Simulation summary

trigonal InGa₄BN₆ [P3m1] | MACE-MPA-0 (machine-learned potential) (remark: without LO-TO splitting) | top zone-centre optical mode: 1025 cm-1
cubic V₂HfSi [Fm3̄m] | PET-OMat-S (machine-learned potential) (remark: without LO-TO splitting) | top zone-centre optical mode: 295 cm-1
NaAgCl2 [P4/mmm] | GGA-PBEsol (remark: without LO-TO splitting) | top zone-centre optical mode: 216 cm-1
MoMnN [I-4m2] | MACE-MPA-0 (machine-learned potential) (remark: without LO-TO splitting) | top zone-centre optical mode: 586 cm-1
PdTe2 [P-3m1] | r²SCAN+rVV10 (remark: without LO-TO splitting) | top zone-centre optical mode: 181 cm-1
monoclinic PbVN₂F₂ [Pm] | PET-OMat-S (machine-learned potential) (remark: without LO-TO splitting) | top zone-centre optical mode: 822 cm-1
rock-salt ScP [Fm3̄m], external pressure of 8 GPa | MACE-MPA-0 (machine-learned potential) (remark: without LO-TO splitting) | top zone-centre optical mode: 354 cm-1
CsICl2 [R-3m], +3% shear strain between [0001] and [1-100] | PBE+D3 (remark: without LO-TO splitting) | top zone-centre optical mode: 248 cm-1
Sn3SSe2 [Immm] | GGA-PBE (remark: without LO-TO splitting) | top zone-centre optical mode: 163 cm-1
TaTe₂, sheet, in-plane εxx = εyy = +3% | GGA-PBE (remark: without LO-TO splitting) | top zone-centre optical mode: 188 cm-1
hexagonal HfMoN₂ [P6̄m2] | GGA-PBEsol (remark: without LO-TO splitting) | top zone-centre optical mode: 555 cm-1
monoclinic TaNb₃P₄ [C2], +3% biaxial strain in (001), no Poisson relaxation | GGA-PBEsol (remark: without LO-TO splitting) | top zone-centre optical mode: 378 cm-1
cubic AlN [F4̄3m], (111)-plane biaxial strain: +1% | r2SCAN meta-GGA (remark: without LO-TO splitting) | top zone-centre optical mode: 656 cm-1 [observed: AlN (F-43m): highest zone-centre phonon = 646 cm⁻¹ (film, infrared spectroscopic ellipsometry)]
cubic In₂O [Pn3̄m], external pressure of 2 GPa | DFT-LDA (remark: without LO-TO splitting) | top zone-centre optical mode: 370 cm-1
rutile SnO2 [P42/mnm] | GGA-PBEsol (remark: without LO-TO splitting) | top zone-centre optical mode: 733 cm-1 [observed: highest zone-centre phonon = 773 cm⁻¹ (rutile (cassiterite), Raman)]
InGaSb2 [P3m1], at 3 GPa | GGA-PBE (remark: without LO-TO splitting) | top zone-centre optical mode: 229 cm-1
fluorite-type PtIn₂, (001)-plane biaxial strain: -2% | GGA-PBEsol (remark: without LO-TO splitting) | top zone-centre optical mode: 149 cm-1
orthorhombic SnPbO₃ [Amm2] | DFT-LDA (remark: without LO-TO splitting) | top zone-centre optical mode: 675 cm-1
ceria (CeO2) [Fm-3m] | GGA-PBE (remark: without LO-TO splitting) | top zone-centre optical mode: 415 cm-1 [observed: highest zone-centre phonon = 465 cm⁻¹ (fluorite)]
monoclinic HfPdTe₄ [P2/m] | rVV10 (remark: without LO-TO splitting) | top zone-centre optical mode: 167 cm-1
NbW3S7Se [Pm] | GFN1-xTB (tight binding) (remark: without LO-TO splitting) | top zone-centre optical mode: 430 cm-1
HfSSe [P3m1], -4.5% uniaxial strain along [0001], other dimensions held | PBE+D3(BJ) (remark: without LO-TO splitting) | top zone-centre optical mode: 308 cm-1
monoclinic LuTaO₄ [P2₁] | MACE-MPA-0 (machine-learned potential) (remark: without LO-TO splitting) | top zone-centre optical mode: 776 cm-1
orthorhombic Mg₃Zn₄O₇ [Imm2] | rigid-ion Morse (force field) (remark: without LO-TO splitting) | top zone-centre optical mode: 696 cm-1
LaLuO3 [P3m1] | GGA-PBE (remark: without LO-TO splitting) | top zone-centre optical mode: 512 cm-1
CuAu-ordered Ga₂PAs [P4̄m2] | PET-OMat-S (machine-learned potential) (remark: without LO-TO splitting) | top zone-centre optical mode: 332 cm-1
BiSbSe2Te, sheet | DFT-LDA (remark: without LO-TO splitting) | top zone-centre optical mode: 192 cm-1
rhombohedral Al₂AsSb [R3m], +2.25% shear deformation between [11̄00] and [0001] | GGA-PBE (remark: without LO-TO splitting) | top zone-centre optical mode: 346 cm-1
tetragonal TiSnS₄ [I4̄], [001] axis strained uniaxially by -1.5% | DFT-LDA (remark: without LO-TO splitting) | top zone-centre optical mode: 433 cm-1
B1 KF | GGA-PBEsol (remark: without LO-TO splitting) | top zone-centre optical mode: 180 cm-1 [observed: highest zone-centre phonon = 185.8 cm⁻¹]
rhombohedral PbSnSe₂ [R3̄m] | DFT-LDA (remark: without LO-TO splitting) | top zone-centre optical mode: 145 cm-1
tetragonal Sc₂PBr [P4/mmm], external pressure of 12 GPa | GGA-PBE (remark: without LO-TO splitting) | top zone-centre optical mode: 265 cm-1